Computed values

Within GGA-PBE, orthorhombic ZnGeN2 [Pna21] is found to have a volume of 11.8 Å³ per atom. In the lab, it shows a volume of 11.40 Å³/atom (diffraction).

ZnGeO3 [C2/m] was studied in rigid-ion Morse (force field), where its volume equals 10.8 Å³ per atom.

Cd1 Ga1 Pt1 [F-43m, No. 216] was studied in GGA-PBEsol, where its volume equals 19.4 Å³ per atom.

Al1 Mo1 Si1 [P3212, No. 153] was studied in GGA-PBEsol, where its volume equals 14.1 Å³ per atom.

O3 Sc2 [R-3c, No. 167] was studied in MACE-MPA-0+D3(BJ) (machine-learned potential), where its volume equals 11.7 Å³ per atom. When O3 Sc2 (Ia-3) is measured, the volume is 11.92 Å³/atom (diffraction).

Pb5 S1 Se2 Te2 [R3m, No. 160] was studied in PET-MAD-S 1.6 (machine-learned potential), where its volume equals 31.2 Å³ per atom.

Mg3 N8 Si2 Sn2 Zn1 [C2, No. 5] was studied in PET-MAD-S 1.6 (machine-learned potential), where its volume equals 12.1 Å³ per atom.

Within GGA-PBE, N3 Ti2 Zr1 [P-3m1, No. 164] is found to have a volume of 10.4 Å³ per atom.

Within GGA-PBE, YScIn2N4 [Pmm2] is found to have a volume of 13.1 Å³ per atom.

Ge2 Hf1 Si2 Ti1 [C2, No. 5] was studied in SevenNet-l3i5 (machine-learned potential), where its volume equals 16.2 Å³ per atom.

Within PBE+D3(BJ), ordered Hf0.5Zr0.5Se2 [C2/m, No. 12] is found to have a volume of 24.3 Å³ per atom.

AlInN2 [Pmc21] was studied in MACE-MPA-0+D3(BJ) (machine-learned potential), where its volume equals 12.8 Å³ per atom.

Within GGA-PBEsol, body-centered cubic Mo is found to have a volume of 15.3 Å³ per atom. Measurements on Mo (Im-3m) find a volume of 15.57 Å³/atom (diffraction).

Mg1 O8 Rh4 Zn1 [F-43m, No. 216] was studied in LDA, where its volume equals 10.7 Å³ per atom.

NbSb2O3 [P4/mmm] was studied in GGA-PBE, where its volume equals 16.0 Å³ per atom.

Within LDA, Ba3 Bi1 Na3 P2 [P-6, No. 174] is found to have a volume of 29.4 Å³ per atom.

Within GGA-PBE, Ga1 In1 O6 Sc2 [R3, No. 146] is found to have a volume of 11.8 Å³ per atom.

Within GGA-PBEsol, Ge1 Se1 Sn4 Te4 [R3m, No. 160] is found to have a volume of 29.0 Å³ per atom.

Ge3 Pb1 S1 Se1 Te2 [Pmm2, No. 25] was studied in SevenNet-l3i5 (machine-learned potential), where its volume equals 27.5 Å³ per atom.

Ba2 O6 Sn1 Ti1 [P4/mmm, No. 123] was studied in rigid-ion Morse (force field), where its volume equals 13.4 Å³ per atom.

Ba1 Hf2 O6 Sr1 [Imm2, No. 44] was studied in GGA-PBE, where its volume equals 14.5 Å³ per atom.

C1 N2 Ti3 [I4/mmm, No. 139] was studied in GGA-PBEsol, where its volume equals 9.5 Å³ per atom.

O3 Sn1 Zn1 [C2/m, No. 12] was studied in SevenNet-0 (machine-learned potential), where its volume equals 12.7 Å³ per atom.

Within GGA-PBE, open-framework Si (Si24) [Cmcm, No. 63] is found to have a volume of 22.1 Å³ per atom. When Si (Fd-3m) is measured, the volume is 20.02 Å³/atom (298 K, diffraction).

Co3 Ge5 Ni5 Si3 [Pm, No. 6] was studied in r²SCAN, where its volume equals 12.6 Å³ per atom.

ilmenite-type NaNbO3 was studied in GGA-PBE, where its volume equals 13.3 Å³ per atom. When it is measured, the volume is 12.83 Å³/atom (diffraction).

Within PET-MAD-S 1.6 (machine-learned potential), ordered Sn0.75Si0.25 [P-4m2, No. 115] is found to have a volume of 31.2 Å³ per atom.

Within MACE-MPA-0 (machine-learned potential), Nb1 O7 Y3 [Cmcm, No. 63] is found to have a volume of 13.5 Å³ per atom.

Ge1 O4 Sn2 Zn1 [Pm, No. 6] was studied in rVV10, where its volume equals 17.5 Å³ per atom.

Within PET-OMat-S (machine-learned potential), Al2 As3 B1 [P3m1, No. 156] is found to have a volume of 20.4 Å³ per atom.

Within r²SCAN, Al1 In1 O3 [P63/mmc, No. 194] is found to have a volume of 10.9 Å³ per atom.

Tl2Al2P2SbAs [Pm] was studied in r²SCAN, where its volume equals 26.4 Å³ per atom.